Calculated properties

Q: What does PET-MAD-S 1.6+D3(BJ) (machine-learned potential) give for RuTaLiGe in F-43m?
A: The volume is 13.9 Å³ per atom.

Q: What does WC give for ordered Sc0.5Al0.5N in R-3m (-1.6% uniaxial strain along [11-20])?
A: The volume is 9.7 Å³ per atom.

Task: estimate the r²SCAN result for rhombohedral CuLaO3 (-1% biaxial strain in the (10-10) plane).
Answer: volume 11.3 Å³ per atom
Experiment gives unstrained CuLaO3 (R-3c) a volume of 11.54 Å³/atom (diffraction).

Q: What does r²SCAN give for Er3InN in Pm-3m?
A: The volume is 21.8 Å³ per atom.
Measurements on Er3InN (Pm-3m) find a volume of 21.25 Å³/atom (diffraction).

Task: estimate the DFT-LDA result for Cu2SiS3 in Imm2.
Answer: volume 16.7 Å³ per atom

Task: estimate the HISS result for GaNi9Ge2 in P-3m1 (remark: doubtful).
Answer: volume 11.2 Å³ per atom

Q: What does GFN1-xTB (tight binding) give for Al2In2NP3 in Pmm2?
A: The volume is 21.1 Å³ per atom.

Q: What does rVV10 give for AlAgCl4 in I-4 (remark: doubtful: it relaxed to a cell whose proportions differ from the given one's by over 8%)?
A: The volume is 26.9 Å³ per atom.

Q: What does r2SCAN+D3(BJ) give for Sr3SiO5 in I4/mcm?
A: The volume is 14.0 Å³ per atom.
Experimentally, Sr3SiO5 (P4/ncc) has a volume of 14.45 Å³/atom (diffraction).

Q: What does GGA-PBEsol give for Pd2AgGa in I4/mmm?
A: The volume is 14.8 Å³ per atom.

Task: estimate the r²SCAN result for K3GeSe3 in C2/m.
Answer: volume 31.7 Å³ per atom

Q: What does rev-vdW-DF2 give for GaS in R-3m?
A: The volume is 21.9 Å³ per atom.
When GaS (P63/mmc) is measured, the volume is 21.57 Å³/atom (diffraction).